DFT results

Calculations on LaHg3Al in I4mm (-0.5% biaxial strain in the (001) plane) with SevenNet-l3i5 (machine-learned potential) (remark: without LO-TO splitting) yield a highest zone-center phonon frequency of 269 cm-1. Calculations on YZrIn in P63/mmc with hybrid DFT (HSE06) yield a bulk modulus of 77 GPa. Calculations on In₃Al₂P₂Sb₃ in #160 (+3% isotropic strain within the (0001) plane) with DFT (r2SCAN) yield a lattice constant a of 4.475 Å, a lattice constant c of 52.31 Å, a density of 4.533 g/cm³, a mean distance to the nearest neighbour of 2.609 Å, a shortest distance from In to its first shell of neighbours of 2.565 Å and a longest distance from In to its first shell of neighbours of 2.845 Å. With DFT (r2SCAN), we obtain for Sr₄NiPtCu₂P₄ in #44 (+2% isotropic strain within the (001) plane) (remark: without LO-TO splitting) a highest zone-center phonon frequency of 320 cm-1. With DFT (PBEsol), we obtain for CdZr₃N in #47 (in the unit cell of MgZr₃N) an electron-phonon coupling constant λ of 0.363 and an electrons' mean free path at 300 K of 4.617 nm. With DFT (PBEsol), we obtain for Mg₆ZnO₇ in #166 a static dielectric constant of 12. With r2SCAN+D4, we obtain for zincblende gallium(III) nitride in #216 (+2.4% isotropic strain within the (110) plane) a volume of 12 Å³/atom. In experiments on unstrained GaN (P63mc), the volume is 11.52 Å³/atom (diffraction). Calculations on SrMgAg in #139 with DFT (PBEsol) (remark: without LO-TO splitting) yield a highest zone-center phonon frequency of 231 cm-1. Calculations on Rb2TeO4 in I4/mmm with r2SCAN+D3(BJ) (remark: without LO-TO splitting) yield a highest zone-center phonon frequency of 733 cm-1. With WC, we obtain for caesium niobate in #160 (remark: doubtful) a hole mass (harmonic mean over directions) of 2.205 m_e. With DFT (r2SCAN), we obtain for YAgSe₂ in #25 a lattice constant a of 4.205 Å, a lattice constant b of 5.455 Å, a lattice constant c of 4.145 Å, a density of 6.197 g/cm³ and a mean distance to the nearest neighbour of 2.748 Å. Experiment gives YAgSe2 (orthorhombic, AgErSe2 type, P212121) a density of 5.79 g/cm³ (X-ray density). With DFT (PBEsol), we obtain for GdTi₂Mn₃ in #123 (remark: not the ground state) a transverse speed of sound in a polycrystal of 2.478 km/s and an elastic Debye temperature of 336.5 K.